With r2SCAN+D3, we obtain for BiNaO2 (C2/c, monoclinic) a total hyperbolic bandwidth of 392 cm-1 and a lowest optical phonon frequency of 78 cm-1.
Calculations on OsSb2V13 (Fm-3, cubic) with a learned potential, quasi-harmonic to first order, on a structure that the potential relaxed and DFT didn't yield an αL (directional avg., 300 K, ML potential) of 8.0 10⁻⁶/K, an average coefficient of linear thermal expansion between 300 and 1000 K from a machine-learned interatomic potential of 8.5 10⁻⁶/K, a thermodynamic Grüneisen parameter at 300 K computed with a machine-learned interatomic potential of 1.61, a (∂P/∂T)_V at 300 K from a machine-learned interatomic potential of 4.26 MPa/K, a linear thermal expansion coefficient along the a axis at 300 K from a machine-learning potential of 8.0 10⁻⁶/K and a linear thermal expansivity parallel to b at T = 300 K (machine-learned force field) of 8.0 10⁻⁶/K.
With DFT (PBEsol), we obtain for AgBiLi (P-6m2, hexagonal) a density ρ of 8.01 g cm⁻³ and a total DOS at the Fermi energy of 0.19 per eV per atom.
With r2SCAN meta-GGA, we obtain for LaNi2Rh2Ge (Cmmm) a cell volume per atom of 15.8 Å3/atom.
With DFT (PBEsol), we obtain for Mg5InGa (P4/mmm) a rigidity modulus of 24 GPa and an elastic modulus (E) of 60 GPa.
With r2SCAN, of the electrons alone, at long wavelengths, we obtain for GaNaS2 (Pna2_1, orthorhombic) a refraction index of 2.058 and an optical anisotropy Δn of 0.001.
With r2SCAN+rVV10, we obtain for Tl2MgCl2F2 (I4/mmm) a density ρ of 6.28 g cm⁻³, a decomposition energy ΔEd (compound minus competing phases) of 147 meV/atom and a cohesive energy Ec of 3.77 eV/atom.
Calculations on B2C2Mg (P-3m1, trigonal) with r2SCAN meta-GGA yield an E_f of -0.02 eV/atom.
Calculations on Br6Cl2Li6Mg (R3m, rhombohedral) with r2SCAN meta-GGA yield a density ρ of 3.24 g cm⁻³ and a cohesive energy Ec of 3.26 eV/atom.
With Boltzmann transport at a constant relaxation time (r2SCAN's bands fitted to HSE06's, with spin-orbit coupling), we obtain for BiITe (P3m1, trigonal) (temperature: 600, bands: hse06, doping: 20) a S (n-type, 10²⁰ cm⁻³, 600 K, constant τ) of -98 uV/K, a conductivity effective mass at an electron concentration of 10²⁰ cm⁻³ and 600 K of 0.33 m_0, a Fermi surface complexity factor at 600 K for an electron concentration of 10²⁰ cm⁻³ of 1.2, a maximum n-type power factor at 600 K (τ = 10 fs) of 8.0 μW/(cm K²), a maximum n-type power factor along the best axis at 600 K (τ = 10 fs) of 12.3 μW/(cm K²) and a thermoelectric power factor (PF) anisotropy ratio, best/worst axis, with electron doping optimized for the best axis (T = 600 K) of 164.8.
Calculations on Br3GeRb (R3m, rhombohedral) with r2SCAN+rVV10, for one domain at 0 K yield an abs(d33) of 94.2 pC/N.
Calculations on As7Ga5I2Sn2 (Imm2, orthorhombic) with r2SCAN+rVV10 yield an electron density-of-states effective mass of 0.12 m_0, an electron effective mass in the lightest direction of 0.10 m_0, a largest principal value of the conduction-band effective mass tensor of 0.15 m_0, an energy separation to the next conduction band at the CBM of 0.52 eV, a hole DOS mass of 0.93 m_0 and a minimum eigenvalue of the hole effective-mass tensor of 0.25 m_0.
With DFT (PBEsol), we obtain for ScSn5 (Cmcm) (wavelength: 633, thickness: 10) a colour coordinate b* of 3, a C* value in CIELAB colour space of 3, a solar-weighted absorptance of a planar surface of 21 %, a T_vis (daylight, 10 nm thick film) of 18 %, a hyperbolic bandwidth of 0.00 eV and a difference in %R between polarizations (λ = 633 nm) of 1 points.
Calculations on Cl3InMg (R-3, rhombohedral) with vdW-DF3-opt2 yield a density ρ of 2.98 g cm⁻³ and a decomposition energy ΔEd (compound minus competing phases) of 47 meV/atom.
Calculations on CsNaCdSe2 (I-4m2) with r2SCAN+rVV10 yield a computed band-gap energy of 1.81 eV.
Calculations on FeP2Th (P4/nmm, tetragonal) with r2SCAN meta-GGA yield a density ρ of 8.03 g cm⁻³, a decomposition energy ΔEd (compound minus competing phases) of 138 meV/atom, a cohesive energy Ec of 5.31 eV/atom and a total DOS at the Fermi energy of 0.68 per eV per atom.
With r2SCAN+rVV10, we obtain for AgAuTe (C222) an exfoliation energy normalised by in-plane area of 26.8 meV Å⁻².
Calculations on NbS2Cl2 (C2/m) (temperature: 300, bands: hse06, carriers: electrons, doping: 19) with phonons at Γ and the response to a field (r2SCAN+rVV10) yield a total (electronic + ionic) dielectric constant passed to AMSET of 6.4 and a ħω_po of 34 meV.
Calculations on Th2Al2C3 (C2/m) with r2SCAN meta-GGA yield a net magnetic moment μ of 0.00 Bohr magnetons per atom.
With r2SCAN meta-GGA, we obtain for Bi2IO4Y (P4/mmm, tetragonal) an E_f of -2.09 eV/atom.
With r2SCAN meta-GGA, we obtain for CuHfSe3Tl (Cmcm, orthorhombic) a cell volume per atom of 23.9 Å3/atom.
With DFT (PBEsol), we obtain for SSb2Se2 (P2_1/m, monoclinic) a net magnetic moment μ of 0.00 Bohr magnetons per atom.
With r2SCAN+rVV10, we obtain for AuKMn2P2 (I4mm, tetragonal) an electron band mass of 0.34 m_0.
With HSE06 hybrid DFT, we obtain for Sr2PbO4-type Cd2O4Sn a cell volume per atom of 12.7 Å3/atom. In experiments on it, the volume is 12.51 Å³/atom (diffraction).